{"compound": "half-Heusler YNiBi", "space_group": "F-43m", "method": "PET-OMAD-S (machine-learned potential)", "V/N [Å^3/atom]": 21.8}
{"compound": "rhombohedral Sr2RuGa", "space_group": "R3m", "system": "+0.75% biaxial strain in the (0001) plane", "method": "r2SCAN+rVV10", "V/N [Å^3/atom]": 32.8}
{"compound": "monoclinic Cu2CaSnSSe3", "space_group": "Cm", "method": "MACE-MPA-0 (machine-learned potential)", "V/N [Å^3/atom]": 25.4}
{"compound": "cubic In4BiN3", "space_group": "P-43m", "method": "DFT (LDA)", "V/N [Å^3/atom]": 19.1}
{"compound": "M'-yttrium tantalate", "system": "+2% biaxial strain in the (100) plane", "expt.": "unstrained YTaO4 (P2/c): volume 12.25 Å³/atom (diffraction)", "method": "DFT-PBEsol", "V/N [Å^3/atom]": 12.4}
{"compound": "orthorhombic CsRbGeBrCl3", "space_group": "Imm2", "method": "DFT (r2SCAN)", "V/N [Å^3/atom]": 34.6}
{"compound": "orthorhombic Sc2In3AlN6", "space_group": "Cmmm", "method": "hybrid DFT (HSE06)", "V/N [Å^3/atom]": 11.5}
{"compound": "monoclinic Cs2RbKCl2F2", "space_group": "P2/m", "method": "DFT-PBEsol", "V/N [Å^3/atom]": 31.6}